Simulation summary

At the r²SCAN level, W2NbCrN4 (P3m1) shows a lattice constant a of 2.840 Å, a lattice constant c of 22.45 Å, a density of 12.04 g/cm³, a mean distance to the nearest neighbour of 2.130 Å, a shortest distance from W to its first shell of neighbours of 2.116 Å and a longest distance from W to its first shell of neighbours of 2.263 Å.
According to PBE, InGaPAs (P3m1) (-2% uniaxial strain along [0001]) has a lattice constant a of 4.145 Å, a lattice constant c of 6.661 Å, a density of 4.865 g/cm³, a mean distance to the nearest neighbour of 2.451 Å, a shortest distance from In to its first shell of neighbours of 2.546 Å and a longest distance from In to its first shell of neighbours of 2.645 Å.
At the PBEsol level, N2NbTi (P4/mmm) (uniaxial [001] strain of -1.6%) shows a lattice constant a of 3.054 Å, a lattice constant c of 4.222 Å, a density of 7.120 g/cm³, a mean distance to the nearest neighbour of 2.111 Å, a shortest distance from Ti to its first shell of neighbours of 2.111 Å and a longest distance from Ti to its first shell of neighbours of 2.159 Å.
At the PBEsol level, Sr3LaTaAl3O12 (Amm2) shows a lattice constant a of 3.879 Å, a lattice constant b of 10.83 Å, a lattice constant c of 10.87 Å, a density of 6.224 g/cm³ and a mean distance to the nearest neighbour of 2.043 Å.
At the PBEsol level, HfSnO4 (Cmmm) (+0.8% biaxial strain in the (010) plane) shows a lattice constant a of 6.828 Å, a lattice constant b of 6.808 Å, a lattice constant c of 3.220 Å, a density of 8.014 g/cm³, a mean distance to the nearest neighbour of 2.081 Å and a shortest distance from Sn to its first shell of neighbours of 2.085 Å.
At the PBE+D3(BJ) level, NbPt3S6Se2 (P2/m) (at 2 GPa) shows a lattice constant a of 5.014 Å, a lattice constant b of 3.549 Å, a lattice constant c of 12.12 Å, a density of 7.917 g/cm³, a mean distance to the nearest neighbour of 2.425 Å and a shortest distance from Pt to its first shell of neighbours of 2.381 Å.
Experiment gives B6O (R-3m) a = 5.386, c = 12.319 Å (diffraction) and a density of 2.65 g/cm³ (B4C type, powder, calculated from cell for B12O2, X-ray density). According to r²SCAN, alpha-B6O has a lattice constant a of 5.377 Å, a lattice constant c of 12.28 Å, a density of 2.620 g/cm³ and a mean distance to the nearest neighbour of 1.577 Å.
At the rev-vdW-DF2 level, SSeSn2 (Pmn2_1) shows a lattice constant a of 4.112 Å, a lattice constant b of 11.52 Å, a lattice constant c of 4.404 Å, a density of 5.550 g/cm³, a mean distance to the nearest neighbour of 2.713 Å and a shortest distance from S to its first shell of neighbours of 2.637 Å.
According to PBEsol, Ba2S6TiZr (P-3m1) ((11-20) biaxial strain, ε = -3.6%) has a lattice constant a of 6.581 Å, a lattice constant c of 5.758 Å, a density of 4.528 g/cm³, a mean distance to the nearest neighbour of 2.599 Å, a shortest distance from S to its first shell of neighbours of 2.407 Å and a longest distance from S to its first shell of neighbours of 2.512 Å.
According to PBE+U, Ge2Mn2O7Zn (P-42_1m) has a lattice constant a of 7.922 Å and a lattice constant c of 5.102 Å.
At the PBEsol level, AlBrCuN (I2_12_12_1) ((001) biaxial strain, ε = -0.8%) shows a lattice constant a of 4.798 Å, a lattice constant b of 4.854 Å, a lattice constant c of 11.04 Å, a density of 4.763 g/cm³, a mean distance to the nearest neighbour of 2.011 Å and a shortest distance from N to its first shell of neighbours of 1.825 Å.
Measurements on Sn4As3 (R-3m) find a = 4.087, c = 36.045 Å (X-ray diffraction). According to PBEsol, Sn4As3 (R-3m) has a lattice constant a of 4.082 Å, a lattice constant c of 35.89 Å, a density of 6.729 g/cm³ and a mean distance to the nearest neighbour of 2.802 Å.
At the PBE+U level, Cr2O6SnSr (Amm2) shows a lattice constant a of 3.963 Å, a lattice constant b of 7.908 Å and a lattice constant c of 7.596 Å.
According to PBEsol, O8TiZr3 (P-4m2) (under 5 GPa pressure) has a lattice constant a of 3.509 Å, a lattice constant c of 10.18 Å, a density of 5.954 g/cm³, a mean distance to the nearest neighbour of 2.023 Å, a shortest distance from Ti to its first shell of neighbours of 1.979 Å and a longest distance from Ti to its first shell of neighbours of 1.979 Å.
At the PBEsol level, CuLa2P2Se (P-6m2) shows a lattice constant a of 4.358 Å, a lattice constant c of 10.75 Å, a density of 4.528 g/cm³ and a mean distance to the nearest neighbour of 2.535 Å.
Experiment gives Si2V (CrSi2 type, P6222) a density of 4.71 g/cm³ (X-ray density). At the PBE level, Si2V (Fddd) shows a lattice constant a of 4.546 Å, a lattice constant b of 8.025 Å, a lattice constant c of 8.410 Å, a density of 4.637 g/cm³ and a mean distance to the nearest neighbour of 2.470 Å.